DFT results

[PET-MAD-S 1.6 (machine-learned potential)] SiO2 (No. 46), +1.6% biaxial strain in the (001) plane: volume per atom = 18 Å^3/atom [lab value: unstrained SiO2 (P3221): volume = 12.56 Å³/atom (diffraction)]
[PET-OMAD-S (machine-learned potential)] Lu2Sc3N5 (Immm): volume per atom = 12 Å^3/atom
[DFT-PBEsol] SrLaGaO4 (No. 107), +1% biaxial strain in the (110) plane: volume per atom = 13 Å^3/atom
[DFT-PBEsol] antiperovskite Co3InN: volume per atom = 11 Å^3/atom
[SevenNet-0 (machine-learned potential)] Mo4BCP2 (P-3m1): volume per atom = 13 Å^3/atom
[DFT-PBEsol] Ba2ZrSnO6 (No. 123), +3% biaxial strain in the (100) plane: volume per atom = 15 Å^3/atom
[DFT-r2SCAN] beta-Li2SO4 (No. 14): volume per atom = 12 Å^3/atom [lab value: volume = 11.70 Å³/atom (diffraction)]
[PET-OMat-S (machine-learned potential)] Cs2AuInCl6 (No. 31), at 2 GPa: volume per atom = 29 Å^3/atom